First-principles data

HISS run on GaNa2S4Sc (I-4) finished: theoretical smallest direct gap = 4.499 eV
TM run on AlGaN3Sc (P3m1), (0001) biaxial strain, ε = -0.75% finished: theoretical smallest direct gap = 1.991 eV
r2SCAN+D3(BJ) run on F6Fr3Y (I4/m) finished: theoretical smallest direct gap = 6.446 eV
hybrid DFT (HSE06) run on GaS4SrTl (P4/nbm) finished: theoretical smallest direct gap = 2.941 eV, hole mass (harmonic mean over directions) = 1.069 m_e, shear modulus (Hill average) = 17.97 GPa, Young's modulus (Hill average) = 45.53 GPa, elastic constant C11 = 49.00 GPa, elastic constant C12 = 21.25 GPa
hybrid DFT (HSE06) run on AsIn6NP4 (R3), (0001) biaxial strain, ε = -2% finished: theoretical smallest direct gap = 0.511 eV
SCAN0 run on BaO4PbSn (Cmcm) finished: theoretical smallest direct gap = 5.041 eV
r2SCAN+SOC run on HgS5Zn4 (I-4), (001) biaxial strain, ε = +0.8% finished: theoretical smallest direct gap = 1.858 eV
sX-LDA run on F2Mn2OSr2Te2 (I4/mmm), uniaxial [110] strain of -1.5%, laterally clamped finished: theoretical smallest direct gap = 2.778 eV, largest spin moment on one atom = 4.657 μB
r2SCANh run on Cd2HgSe4Zn (R3m) finished: theoretical smallest direct gap = 1.017 eV
hybrid DFT (HSE06) run on I4InK2Na (P2/m) finished: theoretical smallest direct gap = 3.583 eV
DD-PBE0 run on AsBaCaF (P4/nmm) finished: theoretical smallest direct gap = 2.817 eV
SCAN0 run on O6PbSeSr (P312), at the lattice parameters of SrPbTeO6 finished: theoretical smallest direct gap = 3.499 eV
TPSS run on GaTe (R-3m), uniaxial strain ε = -0.75% along [11-20] finished: theoretical smallest direct gap = 0.666 eV; vs experiment: GaTe (P63/mmc): smallest direct gap = 1.45 eV (film, optical transmission)
HSE06+D3(BJ) run on GeScTe3 (P-31m), at the lattice parameters of ScSiTe3 finished: theoretical smallest direct gap = 1.230 eV
hybrid DFT (HSE06) run on Sn3Si5 (P-43m) finished: theoretical smallest direct gap = 1.121 eV, hole mass (harmonic mean over directions) = 0.163 m_e, shear modulus (Hill average) = 47.68 GPa, Young's modulus (Hill average) = 117.1 GPa, elastic constant C11 = 119.1 GPa, elastic constant C12 = 48.19 GPa
DFT (r2SCAN) run on Ag2Cl6NaSc (R-3), uniaxial [1-100] strain of +2%, laterally clamped finished: theoretical smallest direct gap = 3.408 eV
HSE12 run on Rb2TeO2F4 (I4/m) finished: theoretical smallest direct gap = 5.853 eV
hybrid DFT (HSE06) run on MgCd3SeTe3 (Pmm2), +2% uniaxial strain along [010], other dimensions held finished: theoretical smallest direct gap = 1.670 eV
hybrid DFT (HSE06) run on AgNa2RbSSe (Imm2), at the lattice parameters of RbKNa2SeS finished: theoretical smallest direct gap = 1.463 eV
DFT (r2SCAN) run on Cd4MgS2Se3 (Imm2), (001) biaxial strain, ε = +1.5% finished: theoretical smallest direct gap = 1.512 eV
M06-SX run on O1-NiO2 (P-3m1) finished: theoretical smallest direct gap = 3.329 eV
mBJ run on AsB3PSb (Imm2) finished: theoretical smallest direct gap = 1.147 eV
DD-RSH-CAM+SOC run on Ag2AuRbS2 (C2/m), (010) biaxial strain, ε = +1.6% finished: theoretical smallest direct gap = 3.693 eV
hybrid DFT (HSE06) run on AlAs4Ga2In (Cm) finished: theoretical smallest direct gap = 1.315 eV